AgCoF5 (space group P-1, no. 2); r2SCAN+U; calculated smallest direct gap 1.15 eV
TlAgCdSe2 (space group Pnma, no. 62); HSE06 hybrid DFT; calculated smallest direct gap 1.55 eV
LiMnTiO4 (space group C2/m); r2SCAN+U; calculated smallest direct gap 0.57 eV
CsRbNb2O6 (space group C2/m, no. 12); r2SCAN meta-GGA; calculated smallest direct gap 3.45 eV
RbCd(CO3)F (space group P-6m2, no. 187); HSE06 hybrid DFT; calculated smallest direct gap 3.58 eV; vs experiment: optical gap 5.05 eV (powder, diffuse reflectance)
AgAuSe (space group Fddd); HSE06 hybrid DFT; calculated smallest direct gap 1.40 eV
chalcopyrite CuAlSe2 (space group I-42d); HSE06 hybrid DFT; calculated smallest direct gap 2.28 eV; vs experiment: band gap 2.65 eV
AlB3O6 (space group C2, no. 5); GGA-PBE; calculated smallest direct gap 5.58 eV
AgCu3S2 (space group P21, no. 4); HSE06 hybrid DFT; calculated smallest direct gap 0.97 eV
Cu2ZnSnSe2S2 (space group Fmm2, no. 42); HSE06 hybrid DFT; calculated smallest direct gap 0.83 eV
sperrylite (PtAs2); HSE06 hybrid DFT; calculated smallest direct gap 1.44 eV
BaAl4Se7 (space group Pc, no. 7); r2SCANh; calculated smallest direct gap 3.54 eV; crystallographic density D_x 4.14 g/cm^3; decomposition energy ΔE_d (compound minus competing phases) 16 meV atom⁻¹
PdRhF6 (space group R-3); r2SCAN meta-GGA; calculated smallest direct gap 0.32 eV
RbNdO2 (space group R-3m, no. 166); HSE06 hybrid DFT (remark: 4f levels left out); calculated smallest direct gap 4.86 eV
CuGe2P3 (space group Cc, no. 9); r2SCAN meta-GGA; calculated smallest direct gap 0.61 eV; vs experiment: CuGe2P3 (E1, F-43m): optical gap 0.9 eV (powder, 300 K, diffuse reflection)
K2CS3·2H2O (space group P1, no. 1); r2SCAN meta-GGA; calculated smallest direct gap 2.04 eV
MnCrF5 (space group C2/c, no. 15); r2SCAN meta-GGA; calculated smallest direct gap 2.10 eV
KBi2FeO6 (space group R3, no. 146); HSE06 hybrid DFT; calculated smallest direct gap 2.15 eV; crystallographic density D_x 7.51 g/cm^3
Li3Fe5S8 (space group P-42m, no. 111); r2SCAN+rVV10; calculated smallest direct gap 0.33 eV
BiCuI4 (space group Imma, no. 74); HSE06 hybrid DFT; calculated smallest direct gap 1.85 eV
BiSCl (space group Pnma, no. 62); HSE06 hybrid DFT; calculated smallest direct gap 2.80 eV; vs experiment: band gap 1.89 eV (SbSI type)
Rb4TeO5 (space group I4); r2SCANh; calculated smallest direct gap 3.18 eV; calculated band gap with SOC 3.18 eV; crystallographic density D_x 4.50 g/cm^3; decomposition energy ΔE_d (compound minus competing phases) 16 meV atom⁻¹
LiNbO3-type MgGeO3; r2SCAN meta-GGA; calculated smallest direct gap 3.68 eV; vs experiment: MgGeO3 (Pbca): optical gap 5.68 eV (polycrystal, 295 K, diffuse reflectance)
NaMgF3 (space group Cmcm); r2SCAN+rVV10; calculated smallest direct gap 7.94 eV